Computed values

r²SCAN predicts that Sr2CuO3 (Immm) (+1.5% biaxial strain in the (100) plane) has an a-axis length of 3.484 angstrom, a b-axis lattice constant of 3.993 angstrom, a length of lattice vector c of 12.81 angstrom, a volumetric mass density of 5.343 g/cm^3, a nearest-neighbor distance averaged over all atoms of 2.165 angstrom and a distance from strontium to the closest atom in its first coordination shell of 2.561 angstrom. Measurements on Sr2CuO3 (Immm) find a = 3.496 Å (X-ray powder diffraction, on the paper's own axes). HSE gives Zr2PtS6 (P-3m1, No. 164) a calculated energy band gap of 1.26 eV. PET-OMat-S (machine-learned potential) predicts that MnCo2In (Fm-3m, No. 225) has a volume per atom of 13.3 Å³/atom. GFN1-xTB (tight binding) predicts that h-BN (P6_3/mmc, No. 194) (-1.2% axial strain in the [1-100] direction) (remark: doubtful) has a harmonic mean of the directional hole effective masses of 1.240 m_0. MACE-MPA-0 (machine-learned potential) predicts that Zr4Ti2VBi (Amm2, No. 38) has a Voigt–Reuss–Hill shear modulus of 29.35 GPa, a Young's modulus (Voigt–Reuss–Hill average) of 79.28 GPa, a Poisson's ratio (Voigt–Reuss–Hill average) of 0.351, a polycrystalline longitudinal elastic wave velocity vl of 4.187 km s⁻¹, a polycrystalline transverse sound velocity of 2.009 km s⁻¹ and a θD from elastic constants of 245.4 K. PET-OMat-S (machine-learned potential) gives TiCoSn (P-62m, No. 189) a lowest optical phonon frequency at Γ (imaginary shown as negative) of 88.88 cm⁻¹. r²SCAN predicts that LaFeO3 (Imma, No. 74) has a polycrystalline transverse sound velocity of 3.331 km s⁻¹ and a θD from elastic constants of 483.8 K. PET-OMat-S (machine-learned potential) predicts that CaLaIrAu (Amm2, No. 38) has a volume per atom of 24.9 Å³/atom.